DFT results

- LiMoN2 (R3m, rhombohedral): DFT (PBE) lattice constant a 2.902 Å, lattice constant c 16.01 Å, density 5.586 g/cm³, mean distance to the nearest neighbour 2.092 Å, shortest distance from N to its first shell of neighbours 2.071 Å, longest distance from N to its first shell of neighbours 2.449 Å; vs experiment: a = 2.867, c = 15.801 Å (powder, neutron diffraction)
- simple cubic Sb: DFT (PBEsol) highest zone-centre vibration of the computed cell 96.78 cm⁻¹
- TiWTe8 (P422, tetragonal), (001) biaxial strain, ε = +2.4%: DFT (PBEsol) volume 29.1 Å³/atom
- FeMn3Zn4 (P4/mmm), +2% biaxial strain in the (001) plane: PBE+rVV10L density of states within about 0.2 eV of the Fermi level 0.610 states/eV per atom, spin polarisation near the Fermi level -40.71 %, largest spin moment on one atom 2.891 μB
- NaCl, -1% strain applied along the [001] axis: GW (G₀W₀@PBEsol) calculated smallest direct gap 8.018 eV; vs experiment: unstrained NaCl (Fm-3m): band gap = 8.75 eV (at an uncertain temperature)
- Ga2NP (P3m1, trigonal), (0001) biaxial strain, ε = -2.4%: DFT (PBE) density of states within about 0.2 eV of the Fermi level 0.086 states/eV per atom
- PbSiGe2 (P2, monoclinic): DFT (PBE) density of states within about 0.2 eV of the Fermi level 0.489 states/eV per atom, mean Fermi velocity 8.717 10⁵ m/s
- PbAl2ZrO6 (I-42m, tetragonal): CHGNet 0.3.0+D3(BJ) (machine-learned potential) volume 10.4 Å³/atom
- PrN (Fm-3m): MACE-MPA-0 (machine-learned potential) volume 17.7 Å³/atom; vs experiment: volume = 16.93 Å³/atom (diffraction)
- Si2GeO6 (C222, orthorhombic), (100) biaxial strain, ε = +2.4%: HSE06@PBE calculated band gap 6.07 eV
- SrPd2As2 (I4/mmm), +3% biaxial strain in the (001) plane, other dimensions held: DFT (PBEsol) (remark: doubtful: the k-mesh, or the interpolation on it, may be too coarse) density of states within about 0.2 eV of the Fermi level 0.408 states/eV per atom
- NbW3S7Se (Pm, monoclinic), biaxially strained by +2% in the (001) plane, cell otherwise fixed: DFT-LDA energy relative to the unstrained cell 12.51 meV/atom, mean in-plane stress, positive in tension 5.485 GPa
- LuNbO4 (P-4m2): DFT (PBEsol) hole mass (harmonic mean over directions) 1.431 m_e
- HfTiO4 (Pc): DFT (PBEsol) lattice constant a 4.927 Å, lattice constant b 4.943 Å, lattice constant c 5.294 Å, density 7.534 g/cm³, mean distance to the nearest neighbour 1.910 Å, β of the conventional cell 96.83 °; vs experiment: HfTiO4 (Pbcn): density = 7.21 g/cm³
- HfSn3Se8 (Cmmm, orthorhombic): DFT (PBEsol) longest distance from Se to its first shell of neighbours 3.125 Å
- Pb3ZrTi2O9 (P4mm, tetragonal), (100) biaxial strain, ε = +2.4%: SevenNet-0 (machine-learned potential) volume 14.7 Å³/atom
- GeSiO4 (I-4), on the lattice of SnSiO4: PET-MAD-S 1.6 (machine-learned potential) lowest optical phonon at the zone centre (negative if imaginary) 107.5 cm⁻¹
- WSnTe4 (P-6m2, hexagonal): rev-vdW-DF2 bulk modulus 33 GPa
- GaAl3N4 (P-43m, cubic): WC mean electron effective mass 0.49 m_e
- Ta2NbVO10 (Pm), -1% biaxial strain in the (100) plane: DFT (PBE) energy relative to the unstrained cell 3.660 meV/atom, mean in-plane stress, positive in tension -3.991 GPa
- CuPt-ordered InGaSb2: DFT (PBEsol) bulk modulus 46 GPa
- Ir2GeSi2 (I4/mmm, tetragonal): r2SCAN meta-GGA density of states within about 0.2 eV of the Fermi level 0.343 states/eV per atom
- cubic perovskite TlCaF3, fixed CsCaF3 cell: r2SCAN meta-GGA lowest optical phonon at the zone centre (negative if imaginary) -57.18 cm⁻¹
- hexagonal La2O3 (P-3m1), -3% biaxial strain in the (0001) plane: PBE+D3(BJ) energy relative to the unstrained cell 22.80 meV/atom, mean in-plane stress, positive in tension -7.729 GPa